orthorhombic RhW in Pmma, orthorhombic, (010)-plane biaxial strain: -1.2% by PET-OMat-S (machine-learned potential) => lowest ω_opt(Γ) (< 0 if imaginary) 105.1 1/cm
cubic F6FeNb in Fm-3m, cubic, (001)-plane biaxial strain: -1% by r2SCAN meta-GGA (remark: doubtful: the run may have ended in a false, metastable or unconverged electronic or spin state; without LO-TO splitting) => top zone-centre optical mode 581 1/cm
cubic NbW in Fd-3m, cubic by HSE06 hybrid DFT => E_form -0.06 eV per atom
cubic CuRhRuTa in F-43m, cubic by DFT (PBEsol) => E_form -0.25 eV per atom
tetragonal Al2BLuOs2 in P4/mmm, tetragonal by rev-vdW-DF2+U => mean atomic volume 15.7 A^3/atom
monoclinic Al3Sr2Zn in Cm, monoclinic by PET-OMat-S (machine-learned potential) (remark: without LO-TO splitting) => top zone-centre optical mode 284 1/cm
trigonal MoSeTe3Zr in P3m1, trigonal by rVV10 => E_form -0.54 eV per atom
D022 Pd3V in I4/mmm, tetragonal, (001)-plane biaxial strain: +2% by MACE-MPA-0 (machine-learned potential) => mean atomic volume 15.1 A^3/atom; vs measured: unstrained Pd3V (I4/mmm): volume 14.34 Å³/atom (diffraction)
orthorhombic Hf2N2Se in Immm, orthorhombic by r2SCAN meta-GGA => E_form -1.86 eV per atom
theta-Al2O3 in C2/m, -1.5% uniaxial strain along [010] by HSE06 hybrid DFT => calculated Eg 6.65 eV; vs measured: unstrained Al2O3 (θ, C2/m): band gap 7.4 eV
ZrAgZn2 in Fm-3m by DFT (PBEsol) => mean atomic volume 16.2 A^3/atom
trigonal Ca3Cu2P4Zn2 in P-3m1, trigonal, -4.5% [0001] uniaxial strain, lateral dimensions fixed by DFT (PBEsol) => lowest ω_opt(Γ) (< 0 if imaginary) 61.41 1/cm